formula & symmetry & case & functional & remark & result & expt. \\
\hline
Pd2NiGe4 & R-3m, #166 & - & HSE12s & - & mean density of states in a window of roughly ±0.2 eV centred on E_F 0.308 states/eV per atom & - \\
Hf4MoPd(1 1 0) surface & P4/mmm, #123 & 11.7-Å-thick slab & MACE-MPA-0 (machine-learned potential) & - & surface energy per unit area 1.72 J m-2 & - \\
MgCu4P2 & C2/m & - & PBEsol & - & mean density of states in a window of roughly ±0.4 eV centred on E_F 0.153 states/eV per atom & - \\
Fe5Co6Al(0 0 1) surface & Immm, #71 & 17.9-Å-thick slab & r2SCAN & - & work function φ 4.97 eV & - \\
Cu2ZrS3 & - & Va_S^0 center (next to 2 Cu and 2 Zr) in a sheet, cell size N_atoms = 36 & HISS & doubtful & E_vac − E_VBM 6.07 eV & - \\
CaMgZn2Al2 & P-3m1, #164 & Ca_Mg^0 center, cell size N_atoms = 36 & PBEsol & - & mean density of states in a window of roughly ±0.4 eV centred on E_F 0.408 states/eV per atom & - \\
Zn3S2Te & P3m1 & I substituting for S (site 1 of 2), 12.5% I & r2SCAN & - & calculated widest band gap in the vicinity of the Fermi level 0.725 eV; calculated occupied-unoccupied gap 0.000 eV & - \\
CaPtZn3 & Cmcm & (110) surface, 5.1 Å film & PET-OMAD-S (machine-learned potential) & - & surface energy per unit area 0.91 J m-2 & - \\
Ta2Ir2AlSb & Fdd2, #43 & Sb_i^0 center, vs. pure elements, 24 atoms/cell & WC & doubtful: it includes the strain energy of another functional's geometry & E_form 2.99 eV & - \\
SrRhF6 & R-3m & neutral H interstitial, 24-atom cell & HSE06 & - & mean density of states in a window of roughly ±0.4 eV centred on E_F 0.018 states/eV per atom; M_tot per cell 2 Bohr magnetons; maximum local spin moment 0.680 Bohr magnetons & - \\
zirconium titanate (ZrTiO4) & P2/c, #13 & (0 1 0) surface plane, 15.4-Å-thick slab & PBEsol & - & calculated bandgap 3.13 eV & bulk ZrTiO4 (alloy, Pbcn): band gap = 3.65 eV (diffuse reflectance at room temperature) \\
IrPdNi2Si2 & P4mm, #99 & Ge_Si center (next to 1 Ir, 4 Ni and 4 Pd), 1 in every 8 substituted & PBEsol & - & substitutional energy 0.81 eV & - \\